[DFT-PBEsol] Rb2HgSnTe4 in I-42m: average volume per atom = 35 Å³/atom; vs lab value: volume = 35.31 Å³/atom (100 K, diffraction)
[PET-OMAD-S (machine-learned potential)] AgPdSn in R-3m, #166: average volume per atom = 20 Å³/atom